First-principles data

## chalcopyrite CdSiAs2 (space group I-42d)
r²SCAN results
theoretical E_g: 1.08 eV
observed: band gap = 1.55 eV

## ZrSnS4 (space group P-4m2)
evGW@r2SCAN results
theoretical E_g: 2.10 eV

## RbInI4O12 (space group C2)
r²SCAN results
V/N: 17.2 Å³/atom

## Hf9Pd11 (space group I4/m)
HSE06 results
density of states within about 0.4 eV of the Fermi energy: 0.469 states/eV per atom

## TiIr4In3 (space group I4/mmm)
r²SCAN results
formation energy per atom: -0.43 eV per atom

## ordered PbAs0.5P0.5 (space group Amm2)
MS2 results
remark: doubtful: it includes the strain energy of another functional's geometry
formation energy per atom: 0.16 eV per atom

## Li14Mn2O9 (space group P-3)
HISS results
max. atomic spin moment m_s: 4.119 Bohr magnetons

## TaCoNi2Al4 (space group P4/mmm)
LAK results
magnetic moment per atom: 0.19 μB/atom

## Hg5Zn2Se3Te4 (space group R3m)
PET-OMAD-S (machine-learned potential) results
remark: without LO-TO splitting
highest phonon wavenumber at q = 0 (without LO–TO splitting): 215 cm⁻¹

## InSbF6 (space group C2/m)
r²SCAN results
remark: doubtful
harmonic mean of the directional hole effective masses: 1.295 m0

## Pb3CdSe4 (space group I4/mmm)
MACE-MPA-0 (machine-learned potential) results
stiffness matrix element C44: 15.02 GPa
Hill-averaged Poisson ratio: 0.289
longitudinal wave velocity of the polycrystalline aggregate: 3.102 km/s
polycrystalline transverse sound velocity: 1.690 km/s
θ_D^el: 183.5 K

## Ba4Bi2S (space group I4/mmm), at 4.5 GPa
HSE06 results
theoretical direct gap E_g,dir: 1.011 eV
harmonic mean of the directional hole effective masses: 0.491 m0

## Rb2K2ZnP2 (space group R-3m), +2.4% uniaxial strain along [1-100]
RS-DDH results
theoretical direct gap E_g,dir: 2.018 eV

## Cu2ZnGeSTe3 (space group Aem2)
r²SCAN results
formation energy per atom: -0.27 eV per atom

## HfPd8 (space group I4/mmm)
PBEsol results
V/N: 15.0 Å³/atom

## Bi2O3 (space group P-421c), -0.5% uniaxial strain along [110]
HSE06 results
theoretical E_g: 2.82 eV
observed: unstrained Bi2O3 (β, tetragonal, P-421c): band gap = 2.58 eV